Within EAM (force field), Fe2Co5Ni in I4/mmm (uniaxial strain ε = -1% along [001]) is found to have a V/N of 11 Å³ per atom.
Cd2ZnC10N4O8H14Cl4 in P-1 was studied in GGA-PBEsol, where its V/N equals 12 Å³ per atom.
Within GGA-PBEsol, Sc3Hf2N4 in R-3m is found to have a V/N of 13 Å³ per atom.
Within PET-MAD-S 1.6 (machine-learned potential), CsLiZnF6 in P-31c is found to have a V/N of 17 Å³ per atom.
Experimentally, unstrained Ca2B2SiO7 (P-421m) has a volume of 10.19 Å³/atom (diffraction). Ca2B2SiO7 in P-421m (-2% uniaxial strain along [100]) was studied in GGA-PBEsol, where its V/N equals 10 Å³ per atom.
Cu2Cr3VS8 in R-3m was studied in HSE06 hybrid DFT, where its V/N equals 17 Å³ per atom.
Hf2Co6B in Fm-3m (+1.5% equibiaxial strain in (001)) was studied in GGA-PBEsol, where its V/N equals 12 Å³ per atom.
Ca2WInO6 in Fm-3m was studied in MACE-MPA-0 (machine-learned potential), where its V/N equals 14 Å³ per atom.
Within HSE06 hybrid DFT, MgHgZn2Te4 in Amm2 (+1% equibiaxial strain in (010)) is found to have a V/N of 32 Å³ per atom.
Within GGA-PBEsol, La2CdPtO6 in R-3 is found to have a V/N of 14 Å³ per atom.
Within r²SCAN+rVV10, Ba2CoCuN in P4/mmm is found to have a V/N of 22 Å³ per atom.
Within SevenNet-l3i5 (machine-learned potential), Ni3N in P6322 (+3% biaxial strain in the (10-10) plane) is found to have a V/N of 10 Å³ per atom.
In the lab, Sb2Se2Te (R3m) shows a volume of 28.79 Å³/atom (diffraction). Within optB88-vdW, Sb2Se2Te in R-3m is found to have a V/N of 30 Å³ per atom.
Within r2SCAN meta-GGA, CeCoNiSb2 in P4/nmm is found to have a V/N of 19 Å³ per atom.
Within GGA-PBEsol, NiAuAgIn2 in P3m1 (uniaxial strain ε = -3% along [11-20]) is found to have a V/N of 19 Å³ per atom.
In experiments on ZrO2 (P21/c), the volume is 11.88 Å³/atom (diffraction). Within r2SCAN meta-GGA, antipolar orthorhombic ZrO2 is found to have a V/N of 11 Å³ per atom.